Computed values

Within PBEsol, Hg₃Cd₃S₂Te₄ (#156) (remark: without LO-TO splitting) is found to have a highest phonon wavenumber at q = 0 (without LO–TO splitting) of 269 cm-1.
bismuth fluoride (BiF₃) (#63) was studied in rev-vdW-DF2, where its V/N equals 14 A^3/atom. In experiments on BiF3 (Fm-3m), the volume is 12.09 Å³/atom (295 K, diffraction).
Within r2SCAN+D3(BJ), 6R-TaSe₂ is found to have an electronic density of states near the Fermi level (within about 0.2 eV) of 0.602 states/eV per atom.
gold chloride (AuCl₃) (#14) (at 4 GPa) was studied in r2SCAN+D3(BJ), where its V/N equals 22 A^3/atom. Measurements on AuCl3 (P21/c) at ambient pressure find a volume of 26.81 Å³/atom (diffraction).
Within r2SCAN, the Pd-Cu-Sn compound Pd₂CuSn (#225) is found to have an a-axis lattice constant of 6.275 Å, a density ρ of 10.62 g/cm³ and an average nearest-neighbor distance of 2.717 Å. Experiment gives Pd2CuSn (cabriite, Pmmm) a density of 11.1 g/cm³.
Within rMS-RPBEl, palladium platinum silicide (PdPt₃Si₄) (#9) is found to have a theoretical electronic band gap of 0.0 eV.
Within LDA, IrLaSbO₆ (#149) is found to have an electronic density of states near the Fermi level (within about 0.2 eV) of 0.694 states/eV per atom, a spin polarization near E_F of -45.83 % and a maximum local spin moment of 0.485 μB.
the Y-Ti-Mo-Ir compound YTiMoIr₂ (#119) was studied in HSE06, where its theoretical electronic band gap equals 0.0 eV.
ordered MgS₀.₂₅Se₀.₅Te₀.₂₅ (#39) was studied in BLYP, where its theoretical electronic band gap equals 1.9 eV.
Within PBEsol+D3, SrCu2S2 (I4/mmm) is found to have a min. optical phonon freq. at Γ (imag. as negative) of 84.56 cm-1.
Within optB88-vdW, ZnAs2F12 (P-1) (at 4.5 GPa) is found to have an electron band mass of 0.72 m_0.
the Y-Ni-Cd compound YNi₄Cd (#216) was studied in LDA (remark: doubtful: it includes the strain energy of another functional's geometry), where its enthalpy of formation equals -0.4 eV/atom.